First-principles data

[r2SCAN] tetragonal LaRuSi (space group P4/nmm, No. 129): volume = 21.6 Å³/atom [experimental value: volume 20.92 Å³/atom (diffraction)]
[r2SCAN] monoclinic Na₅In₂SbTe₄S₄ (space group P2, No. 3): formation energy = -0.80 eV/atom
[a fit to the RPA's screening (on r²SCAN's bands)] rhombohedral Lu₂Sc₂O₄(OH)₂Se (space group R3̄m, No. 166): inverse range of the screening = 1.40 Å⁻¹
[r²SCAN+rVV10] AsS (space group Pbcn): magnetic moment = 0.00 μB/atom